Calculated properties

1. tetragonal GdLaAg4Sn4 (P4mm), ε_biax = +1% in the (110) plane: PBEsol strain along the (110) plane normal -0.915 %
2. hexagonal lead monosulfide (P6_3/mmc), initial structure: wurtzite: rev-vdW-DF2 atomic volume 32 Å³ per atom; vs experiment: PbS (Fm-3m): volume 25.86 Å³/atom (120 K, diffraction)